DFT results

r²SCAN predicts that trigonal Ho6Ni13Ga3 (P-3m1, #164) has a volume of 14.8 A^3/atom.

r²SCAN+U predicts that rhombohedral MnVO2 (R-3m, #166) has a volume of 10.5 A^3/atom.

Experiment gives TiS3 (P21/m) a volume of 18.12 Å³/atom (293 K, diffraction). r²SCAN+rVV10 gives TiS3 (P21/m) a volume of 18.6 A^3/atom.

r²SCAN gives tetragonal Hf3Ge (I-4, #82) a volume of 20.3 A^3/atom.

r²SCAN+rVV10 predicts that rhombohedral NaLu2CuSe4 (R3m, #160) has a volume of 23.1 A^3/atom.

r²SCAN predicts that cubic KBa7Bi4Sc4O24 (P-43m, #215) has a volume of 14.7 A^3/atom.

r²SCAN predicts that TcAl2 (I4/mmm) has a volume of 14.3 A^3/atom.

Measurements on SnTe (Fm-3m) find a volume of 31.45 Å³/atom (diffraction). r²SCAN+rVV10 gives SnTe (Pnma) a volume of 32.4 A^3/atom.

r²SCAN gives tetragonal CsRh10Al8Te2 (P4/mmm, #123) a volume of 16.8 A^3/atom.

r²SCAN+U gives orthorhombic Ba2CoSbO6 (Amm2, #38) a volume of 13.8 A^3/atom.

Measurements on Co3CdN (Pm-3m) find a volume of 11.34 Å³/atom (diffraction). r²SCAN predicts that cubic Co3CdN (Pm-3m, #221) has a volume of 11.2 A^3/atom.

r²SCAN gives cubic MgZrRu2 (Fm-3m, #225) a volume of 16.0 A^3/atom.